Computed values

Formula  Space group  System  Method  Result  expt.
TaW  Pm-3m  -  PET-OMAD-S (machine-learned potential)  bulk modulus 232 GPa  -
NaAgCl2  P4/mmm  -  PBEsol  density 4.032 g/cm³; mean distance to the nearest neighbour 2.744 Å; mean distance from Ag to its 6 nearest neighbours 2.749 Å; mean distance from Na to its 6 nearest neighbours 2.749 Å  -
T2-Al2C2Mg  -  -1% uniaxial strain parallel to [11-20]  PET-OMat-S (machine-learned potential)  energy relative to the unstrained cell 0.753 meV/atom; uniaxial stress, positive in tension -2.232 GPa  -
trigonal CaMg2N2  #164  -  MS2  electron effective mass 0.22 m_e  -
trigonal Be2MgN2  #164  -  PET-MAD-S 1.6 (machine-learned potential)  mean lattice thermal conductivity at 300 K 37.31 W/(m K); lattice thermal conductivity across the c axis at 300 K 42.38 W/(m K); lattice thermal conductivity along the c axis at 300 K 27.16 W/(m K); mean lattice thermal conductivity at 300 K with a single isotope of each element 39.18 W/(m K)  -
tetragonal Br4K2Pd  #123  +3% uniaxial strain parallel to [001]  r2SCAN  computed band gap 1.44 eV  unstrained Br4K2Pd (P4/mmm): optical gap 1.82 eV (single crystal, 8 K, optical absorption)
vacancy-ordered double perovskite Cl6Rb2Sn  -  at 2 gigapascals  PBEsol  lowest optical phonon at the zone centre (negative if imaginary) 39.58 cm⁻¹  -
Nb3Ag  Pm-3m  on the lattice of W3Ag  WC  density of states within about 0.2 eV of the Fermi level 1.117 states/eV per atom; mean Fermi velocity 4.346 10⁵ m/s  -